Formula & Symmetry & Functional & Energy of formation [eV per atom] & lab value \\
\hline
Ti2RuAl & Pmma & PBEsol & -0.5 & - \\
KHg2GaS4 & I222 & r2SCAN+rVV10 & -0.7 & - \\
ordered Sc0.25Al0.75N & P3m1 & HSE06 & -1.5 & - \\
Cd2Pd(BF4)2F6 & P-3 & r2SCAN+rVV10 & -2.5 & - \\
TaV3SiTe4 & Ama2 & PBEsol & -0.5 & - \\
La2AsN & R-3m & r2SCAN+rVV10 & -1.6 & - \\
BaRuO3 & P321 & r²SCAN & -2.0 & - \\
Rb2ScCuP2 & P-4m2 & r2SCAN+rVV10 & -0.8 & - \\
W3Ni4Pt2 & Immm & r²SCAN & -0.1 & - \\
cadmium telluromolybdate (CdMoTeO6) & P-42_1m & r²SCAN & -1.6 & - \\
DyAlO3 & Pnma & SCAN & -3.7 & formation enthalpy = -1794.6 kJ/mol, or -3.72 eV/atom (perovskite, 298 K) \\
Hf4TiTa2C6O2 & P-3m1 & r²SCAN & -1.4 & - \\
CaLa2ZrO6 & P2_1 & r²SCAN & -3.6 & - \\
ZrTa2 & P6_3/mmc & r²SCAN & 0.1 & - \\
tin ditelluride (SnTe2) & P-3m1 & rev-vdW-DF2 & -0.1 & - \\
Tb15P14 & I4/m & r²SCAN & -1.8 & - \\
3R-tungsten disulphide & - & vdW-DF-cx & -0.9 & WS2 (P63/mmc): formation enthalpy = -259.4 kJ/mol (thermochemical tables) \\
RbSbS3 & Pca2_1 & r2SCAN+rVV10 & -0.7 & - \\
NiCr2Te3 & R-3c & r²SCAN & -0.3 & - \\
Nb2PdSe6 & C2/m & r2SCAN+rVV10 & -0.8 & - \\
FeCo & Fd-3m & r²SCAN & -0.1 & - \\
ZrGeTe & P4/nmm & r2SCAN+rVV10 & -0.9 & - \\
La47HfAl16 & I4/mmm & r²SCAN & -0.2 & - \\
PdPtAs4 & P2_1/c & r2SCAN+rVV10 & -0.5 & - \\